Computed values

* (001)-oriented SnS2 surface (Fd-3m, #227), 5.2 Å slab: PBEsol calculated minimum direct energy gap 1.370 eV [experimental value: bulk SnS2 (P-3m1): smallest direct gap 2.88 eV (optical measurement)]
* wolframite-type ScTaO4 (P2/c): PBE calculated minimum direct energy gap 4.012 eV
* AuInSeTe (R3m), (11-20) surface, 6.8 Å film: PBE calculated minimum direct energy gap 0.300 eV
* anti-CdCl2-type Cs2O: HSE06@PBE calculated minimum direct energy gap 2.873 eV [experimental value: smallest direct gap 2.2 eV (powder, 4.2 K, optical absorption)]
* (10-10)-oriented RhLiRb2Cl6 surface (P-3m1, #164), 6.0 Å slab: PBEsol calculated minimum direct energy gap 1.670 eV
* ReSTe (F-43m, #216): LDA (remark: doubtful: the gap is so narrow that the bands may be crossed or inverted) calculated minimum direct energy gap 0.689 eV
* (110)-oriented Al2Sc3N5 surface (I4/mmm, #139), 4.3 Å slab: PBEsol calculated minimum direct energy gap 1.197 eV
* (10-11)-oriented ilmenite-type TiZnO3 surface, 8.4 Å slab: HSE06 calculated minimum direct energy gap 4.458 eV [experimental value: bulk TiZnO3 (R-3): band gap 3.1 eV]
* (010)-oriented HfPbS3 surface (Pnma, #62), 7.6 Å slab: PBE calculated minimum direct energy gap 1.956 eV
* PtSn3Se8 (C2/m, #12), nanosheet, 1-layer: PBE0@PBE calculated minimum direct energy gap 2.309 eV
* (010)-oriented Ge3SSeTe surface (Cm, #8), 4.0 Å slab: r²SCAN calculated minimum direct energy gap 1.323 eV
* SrTe, slab model of the (110) surface, approximately 9 Å thick, with Zn on the outermost Sr sites: PBEsol calculated minimum direct energy gap 0.175 eV
* InSb, (10-10) film, about 12 Å thick: r²SCAN calculated minimum direct energy gap 0.901 eV
* ZrHfN2I2 (R3m, #160), nanosheet, 1-layer: HSEsol calculated minimum direct energy gap 2.877 eV
* (100)-oriented Li2NaRbO2 surface (Pmn21, #31), 3.4 Å slab: HSE06@PBE calculated minimum direct energy gap 2.864 eV
* (10-10)-oriented wurtzite CdSe surface, 14.9 Å slab: PBE+D3(BJ) calculated minimum direct energy gap 1.268 eV [experimental value: bulk CdSe (wurtzite, P63mc): band gap 1.73 eV]
* SnSSe (P21/m, #11): LDA calculated minimum direct energy gap 0.839 eV
* CuGaS2 (Pmn21), (100) surface, 7.5 Å film: PBE calculated minimum direct energy gap 1.210 eV [experimental value: bulk CuGaS2 (I-42d): band gap 2.4 eV]
* (11-20)-oriented GaBP2 surface (P3m1, #156), 5.2 Å slab: HSE06 calculated minimum direct energy gap 1.069 eV
* MoSTe (Cm, #8), nanosheet, 1-layer: PBE0@PBE calculated minimum direct energy gap 2.591 eV
* In2TeSe (P3m1, #156), nanosheet, 2-layer stack: HSE06@PBE calculated minimum direct energy gap 1.392 eV
* YSc2InN4 (I-4m2), (100) surface, 4.7 Å film: PBE calculated minimum direct energy gap 0.886 eV
* (001)-oriented tetragonal γ-AlLiO2 surface, 7.8 Å slab: PBE0@PBE calculated minimum direct energy gap 6.221 eV
* GaTeCl (Pnnm), sheet, 1 layer: HSE06@PBE calculated minimum direct energy gap 3.264 eV
* (010)-oriented orthorhombic MgSiN2 surface, 9.7 Å slab: HSE06 calculated minimum direct energy gap 4.353 eV [experimental value: MgSiN2 (Pna21): smallest direct gap 6.35 eV (film, optical transmittance)]
* (100)-oriented Cs3BrI2 surface (Cmmm, #65), 6.3 Å slab: PBE0@PBE calculated minimum direct energy gap 5.035 eV
* (100)-oriented In5P4As surface (Imm2, #44), 8.5 Å slab: PBEsol calculated minimum direct energy gap 1.239 eV
* WSSe (P3m1, #156), nanosheet, 3-layer stack: vdW-DF-cx calculated minimum direct energy gap 0.801 eV [experimental value: WSSe (alloy, P63/mmc): optical gap 1.77 eV (1 layer, micro-photoluminescence peak)]
* (11-20)-oriented Ga2CaAs2 surface (R-3m, #166), 4.0 Å slab: HSE06 calculated minimum direct energy gap 1.709 eV
* Ga2AlAs2Sb (Imm2), (010) surface, 6.2 Å film: HSEsol calculated minimum direct energy gap 1.053 eV
* Na3SbS4 (I-43m): HSE06@PBE calculated minimum direct energy gap 3.112 eV
* rutile-type ZrO2 (P42/mnm): LDA calculated minimum direct energy gap 3.451 eV [experimental value: ZrO2 (monoclinic, P21/c): smallest direct gap 5.3 eV (electron energy loss spectroscopy)]